Calculated properties

KSbF$_{6}$ in Fm$\bar{3}$m | WC | V/N: 23.7 Å³ per atom
TiMo$_{3}$ in R$\bar{3}$m, biaxial ε$_{∥}$ = +1.5%, (11$\bar{2}$0) plane | r2SCAN | calculated band-gap energy: 0.00 eV
Ga$_{7}$P$_{5}$Sb$_{2}$ in R3m | SevenNet-0 (machine-learned potential) | bulk modulus: 61 GPa
AlMo$_{8}$ in I4/mmm | r2SCAN | mean density of states in a window of roughly ±0.2 eV centred on E$_{F}$: 0.532 states/eV per atom | G$_{Hill}$: 113.0 GPa | E$_{Hill}$: 294.3 GPa | elastic constant C$_{11}$: 411.6 GPa | elastic constant C$_{12}$: 160.6 GPa | elastic constant C$_{13}$: 157.4 GPa
MoNiCu$_{5}$ in Cm | PBEsol | formation energy per atom: 0.16 eV atom⁻¹
ZnSb$_{2}$O$_{6}$ in C2/m, at 5 gigapascals | HSE06 (remark: doubtful) | hole effective mass (harmonic mean over directions): 1.390 m_0
UNiBi$_{2}$ in P4/nmm | PBEsol (remark: not the ground state; without LO-TO splitting) | ω$_{max}$(Γ): 154 cm-1
Li$_{2}$Ba$_{7}$Pb$_{2}$P$_{12}$O$_{40}$ in P$\bar{1}$ | MACE-MPA-0 (machine-learned potential) | V/N: 15.2 Å³ per atom [experiment: volume = 14.33 Å³/atom (296 K, diffraction)]
Rh in Fm$\bar{3}$m, uniaxial strain ∥ [110]: +2%, transverse dimensions constant | PBEsol+DMFT | largest screened d-shell local moment in the paramagnetic phase: 0.140 μB | largest instantaneous d-electron local moment: 1.329 μB | m*/m$_{band}$: 1.237
CaTaNbCo$_{3}$ in I4/mmm | PET-OMat-S (machine-learned potential) | elastic constant C$_{44}$: 35.05 GPa | Poisson's ratio (Voigt–Reuss–Hill average): 0.325 | longitudinal sound speed in the polycrystalline material: 4.548 km s⁻¹ | polycrystalline shear wave velocity: 2.316 km s⁻¹ | elastic Debye temperature θ$_{D}$: 304.9 K
C5RuSe5 in C2/c | r2SCAN+rVV10+SOC | V/N: 25.4 Å³ per atom
H$_{8}$Zn$_{3}$P$_{2}$O$_{12}$ in P2$_{1}$/c | r2SCAN+rVV10 | formation energy per atom: -1.65 eV atom⁻¹ [experiment: H8Zn3P2O12 (hopeite, Pnma): formation enthalpy = -4093.5 kJ/mol (298 K)]
C$_{7}$H$_{9}$NO$_{2}$S in P1, at 3 gigapascals | rVV10 (remark: doubtful: the cell isn't fully relaxed) | V/N: 8.3 Å³ per atom [experiment: C7H9NO2S (P1) at ambient pressure: volume = 10.14 Å³/atom (295 K, diffraction)]
Li$_{6}$UO$_{6}$ in R$\bar{3}$m, +3% [1$\bar{1}$00] uniaxial strain | PBEsol (remark: without LO-TO splitting) | ω$_{max}$(Γ): 702 cm-1
GdAgS$_{2}$ in R$\bar{3}$m | PBEsol (remark: doubtful) | electron effective mass m*: 6.29 m_0
AgInSe2 in R-3m, -1% uniaxial strain along [11-20] | r2SCAN | average band velocity magnitude at E$_{F}$: 3.513 10⁵ m/s | strain energy E$_{s}$: 0.576 meV atom⁻¹ | uniaxial stress σ (positive in tension): -0.811 GPa